Calculated properties

CoPdSe₂Te₂ in P2/m; DFT (PBEsol); N(E) within ~0.2 eV of EF: 0.376 states/eV per atom
Co in Fm-3m; DFT (PBE); bulk modulus B0: 214 GPa [experimental value: bulk modulus 187 GPa (fcc)]
La4CuAlO8 in C2/m, -1.2% biaxial strain in the (010) plane; DFT (PBEsol); distance from aluminum to the furthest atom in its first coordination sphere: 1.827 angstrom; perpendicular strain ε⊥ along the (010) normal: 1.112 %
body-centered cubic V, external pressure of 2.5 GPa; DFT (PBE); atomic volume: 13.3 A^3/atom [experimental value: V (Im-3m) at ambient pressure: volume 13.85 Å³/atom (diffraction)]
CdCl₃Cs in Pm-3m, with the lattice vectors of CsCdBr₃; DFT (PBEsol); shear modulus (VRH average): 9.58 GPa; E_VRH: 23.59 GPa; elastic tensor component C11: 25.72 GPa; elastic tensor component C12: 9.12 GPa; elastic tensor component C44: 10.54 GPa
Co₇Fe₉ in Pm-3m, -0.8% axial strain in the [110] direction; DFT (PBE); crystallographic density Dx: 8.286 g/cc; average nearest-neighbour interatomic distance: 2.453 angstrom; distance from iron to the closest atom in its first coordination shell: 2.452 angstrom; distance from iron to the furthest atom in its first coordination sphere: 2.468 angstrom; mean transverse strain ε_trans: 0.233 %
FeSe₂Zn in P-4m2; r²SCAN+rVV10 (remark: not the ground state); atomic volume: 22.2 A^3/atom
Pb₂Si in Imm2, -0.75% axial strain in the [100] direction; LAK; N(E) within ~0.2 eV of EF: 0.193 states/eV per atom; elastic strain energy: 0.247 meV per atom; tension-positive uniaxial stress: -0.235 GPa
CuCo2Ni in P4/mmm; EAM (force field); bulk modulus B0: 168 GPa
LaNdTe₆, 2D form; DFT (PBEsol); theoretical band-gap energy: 0.00 eV
AgLa₂Sb₄Zn in P-4m2, -3% (001) biaxial strain; PET-OMAD-S (machine-learned potential); elastic strain energy: 14.98 meV per atom; mean biaxial stress (tension positive): -3.226 GPa
Heusler GeMnRu₂; DFT (PBE) (remark: not the ground state); theoretical band-gap energy: 0.00 eV
Li2CdZnP2 in R3m, +2% biaxial strain in the (0001) plane; WC; theoretical band-gap energy: 0.82 eV
Si₄TiWZr₂ in Pm; DFT (LDA); N(E) within ~0.2 eV of EF: 0.522 states/eV per atom
CuMgO₂ in P-6m2; SevenNet-l3i5 (machine-learned potential); enthalpy of formation: -1.56 eV/atom
h-BN in P63/mmc, +0.8% uniaxial strain along [1-100]; DFT (r2SCAN); theoretical band-gap energy: 4.09 eV [experimental value: unstrained BN (hexagonal layered, P63/mmc): band gap 6.08 eV (two-photon excitation spectroscopy)]